| Compound | Space group | Case | Theory | Remark | Result | experiment |
|---|---|---|---|---|---|---|
| Ba$_2$OsBiO$_6$ | R$\bar{3}$ | P = 1.5 GPa | r²SCAN | not the ground state | net magnetic moment 0.30 μB/atom | - |
| KGdTe2 | R-3m | +1.6% uniaxial strain along [0001] | LDA+U | - | net magnetic moment 1.75 μB/atom | - |
| 27R-SiC | R3m | +3% uniaxial deformation along [1$\bar{1}$00] | r²SCAN | without LO-TO splitting | highest zone-center phonon frequency 952 cm-1 | unstrained SiC (3C (zinc blende), F-43m): highest zone-centre phonon 797.5 cm⁻¹ (292 K, FTIR reflectance) |
| PdPtSn$_4$ | P4/mmm | - | r²SCAN | - | formation energy -0.39 eV/atom | - |
| Sc$_6$CuAuIn$_4$ | I4/mmm | +1.5% equibiaxial strain in (001) | HSE | - | computed band gap 0.00 eV | - |
| Sc$_2$IrCo | Fm$\bar{3}$m | - | vdW-DF-cx | - | density of states within about 0.2 eV of the Fermi level 0.372 states/eV per atom; mean Fermi velocity 4.424 10⁵ m/s; spin polarisation near the Fermi level 31.78 %; largest spin moment on one atom 0.345 μB | - |
| NbTaS$_3$Te | P3m1 | same cell size and shape as NbVS$_3$Te | MS-B86bl | - | density of states within about 0.2 eV of the Fermi level 0.973 states/eV per atom | - |
| MgHg$_3$S$_4$ | P3m1 | - | HSE | without LO-TO splitting | highest zone-center phonon frequency 350 cm-1 | - |
| Cd2TiSe2S2 | Fmm2 | - | TASK | - | hole mass (harmonic mean over directions) 0.946 m_e | - |
| Ta3Ru | Pm-3n | - | PET-OMAD-S (machine-learned potential) | - | formation energy -0.24 eV/atom | - |
| NiPtAg$_2$O$_4$ | P2/m | -3% uniaxial deformation along [010] | r²SCAN | without LO-TO splitting | highest zone-center phonon frequency 669 cm-1 | - |
| Rb$_3$Cr$_3$TeS$_5$ | Cm | - | GGA-PBEsol | - | longitudinal speed of sound in a polycrystal 4.603 km/s; transverse speed of sound in a polycrystal 2.610 km/s; elastic Debye temperature 307.5 K | - |
| Cs4Mg2Pb2As3P | Fmm2 | - | r²SCAN | - | volume 34.6 Å³/atom | - |
| Sc$_3$Rh$_2$Ag | P4/mmm | - | r²SCAN | - | phonon-limited resistivity at 300 K 12.6 μΩ cm | - |
| Sc$_2$AgSn | Fm$\bar{3}$m | - | GGA-PBEsol | - | lowest optical phonon at the zone centre (negative if imaginary) 85.83 cm⁻¹; electrons' mean free path at 300 K 2.023 nm | - |
| Y2B3C | Imm2 | - | HSE | - | formation energy -0.52 eV/atom | - |